Q: What does LAK give for fcc tin?
A: The density of states within about 0.2 eV of the Fermi level is 0.513 states/eV per atom and the mean Fermi velocity is 15.43 10⁵ m/s.

Q: What does DFT-LDA give for tetragonal CoPtNi6 (P4/mmm)?
A: The density of states within about 0.2 eV of the Fermi level is 1.514 states/eV per atom, the spin polarisation near the Fermi level is -65.98 % and the largest spin moment on one atom is 1.754 μB.

Task: estimate the GGA-PBE result for CoZrP2 (P4/nmm).
Answer: volume 14.4 Å³/atom

Q: What does DFT-LDA give for a sheet of TaS2?
A: The density of states within about 0.2 eV of the Fermi level is 0.697 states/eV per atom.

Q: What does PET-OMat-S (machine-learned potential) give for hexagonal Pb3Si3N8 (P-6)?
A: The shear modulus (Hill average) is 51.30 GPa, the Young's modulus (Hill average) is 131.1 GPa, the elastic constant C11 is 163.6 GPa, the elastic constant C12 is 85.99 GPa, the elastic constant C13 is 30.59 GPa and the elastic constant C33 is 267.4 GPa.

Task: estimate the GGA-PBEsol result for rhombohedral YInN2 (R-3m) (at 1.5 GPa).
Answer: change in volume -0.845 %

Task: estimate the PBE+D3(BJ) result for orthorhombic lead metagermanate (PbGeO3) (Cmcm).
Answer: volume 12.4 Å³/atom
Experiment gives PbGeO3 (R-3) a volume of 17.08 Å³/atom (293 K, diffraction).

Task: estimate the GGA-PBEsol result for FeGa2Te4 (P-42m) (+3% biaxial strain in the (001) plane, other dimensions held) (remark: not the ground state).
Answer: density of states within about 0.2 eV of the Fermi level 0.449 states/eV per atom, spin polarisation near the Fermi level -69.83 %, largest spin moment on one atom 3.077 μB, energy relative to the unstrained cell 11.91 meV/atom and mean in-plane stress, positive in tension 2.115 GPa

Q: What does PET-OMAD-S (machine-learned potential) give for trigonal W2SeTe3 (P3m1) (remark: doubtful: it includes the strain energy of another functional's geometry)?
A: The formation energy is -0.16 eV/atom.

Q: What does DFT-LDA give for trigonal InAlN2 (P3m1)?
A: The volume is 12.7 Å³/atom.

Task: estimate the MACE-MPA-0 (machine-learned potential) result for trigonal Cu2CdGeO4 (P-3m1) (remark: doubtful: it includes the strain energy of another functional's geometry).
Answer: formation energy -0.77 eV/atom

Q: What does GGA-PBEsol give for hexagonal titanium aluminum carbide 312 (Ti3AlC2) (P6_3/mmc)?
A: The formation energy is -0.83 eV/atom.

Task: estimate the WC result for rhombohedral InGaPSb (R3m) (-1.6% uniaxial strain along [0001]).
Answer: density of states within about 0.2 eV of the Fermi level 0.145 states/eV per atom

Q: What does revPBE+D3(BJ) give for rhombohedral BaCaF4 (R-3m)?
A: The shear modulus (Hill average) is 23.17 GPa, the Young's modulus (Hill average) is 61.48 GPa, the elastic constant C11 is 81.00 GPa, the elastic constant C12 is 49.82 GPa and the elastic constant C13 is 42.83 GPa.

Q: What does DFT-LDA give for monoclinic W4S5Se3 (Pm) (+1% biaxial strain in the (001) plane)?
A: The theoretical smallest direct gap is 1.320 eV.

Q: What does GGA-PBEsol give for tetragonal CrMoO6 (P4/mmm)?
A: The formation energy is -1.60 eV/atom.

Task: estimate the GGA-PBEsol result for rhombohedral Na2Li2OTe (R3m).
Answer: theoretical smallest direct gap 0.955 eV

Q: What does GGA-PBE give for trigonal Cd2AsBr (P3m1)?
A: The shear modulus (Hill average) is 6.10 GPa, the Young's modulus (Hill average) is 16.52 GPa, the elastic constant C11 is 47.75 GPa, the elastic constant C12 is 33.58 GPa, the elastic constant C13 is 6.55 GPa and the elastic constant C33 is 17.47 GPa.

Q: What does rSCAN give for orthorhombic WMo3C4 (Pmm2) (+1.6% biaxial strain in the (001) plane)?
A: The density of states within about 0.2 eV of the Fermi level is 0.188 states/eV per atom.

Q: What does GGA-PBEsol give for YGaAl2N4 (Cm)?
A: The transverse speed of sound in a polycrystal is 3.565 km/s and the elastic Debye temperature is 514.6 K.

Q: What does GGA-PBEsol give for monoclinic SnSi7C8 (Cm) (+0.5% biaxial strain in the (001) plane)?
A: The lattice constant a is 13.76 Å, the lattice constant b is 3.153 Å, the lattice constant c is 10.43 Å, the density is 3.865 g/cm³, the mean distance to the nearest neighbour is 1.897 Å and the shortest distance from Sn to its first shell of neighbours is 2.089 Å.

Task: estimate the HSE result for a two-dimensional crystal of CdMnCl4 (-1% uniaxial strain in its plane, at right angles to a shortest lattice vector).
Answer: magnetic moment 0.83 μB/atom

Q: What does HSE give for Li2ScBiS4 (C2/m)?
A: The theoretical smallest direct gap is 2.770 eV.

Q: What does r²SCAN give for hexagonal KLiTe2 (P6_3/mmc) (at 3 GPa) (remark: without LO-TO splitting)?
A: The highest zone-center phonon is 215 cm-1.

Q: What does GGA-PBE give for tetragonal Sc2GaN3 (I4/mmm)?
A: The bulk modulus is 193 GPa.

Task: estimate the GGA-PBEsol result for AgMg2GaSe4 (Pmn21).
Answer: hole mass (harmonic mean over directions) 0.446 m_e

Task: estimate the PET-OMat-S (machine-learned potential) result for rhombohedral MgIrAs2 (R3m).
Answer: elastic constant C11 68.37 GPa, elastic constant C12 88.42 GPa, elastic constant C13 60.10 GPa, elastic constant C33 78.22 GPa and elastic constant C44 -7.70 GPa

Task: estimate the EAM (force field) result for hexagonal PtAu (P-6m2) (+1% uniaxial strain along [0001], other dimensions held).
Answer: energy relative to the unstrained cell 1.411 meV/atom and uniaxial stress, positive in tension 2.773 GPa

Q: What does GGA-PBE give for tetragonal lead scandium niobate (Pb2ScNbO6) (P4/mmm)?
A: The volume is 13.7 Å³/atom.

Task: estimate the r²SCAN result for orthorhombic PtAgCuAl (Pmmm).
Answer: volume 14.4 Å³/atom

Task: estimate the GGA-PBE result for tetragonal LaGdV2O6 (P4/mmm) (remark: not the ground state).
Answer: largest spin moment on one atom 6.678 μB

Q: What does PBE+D3 give for HgPbSe2 (P3m1) (remark: without LO-TO splitting)?
A: The highest zone-center phonon is 183 cm-1.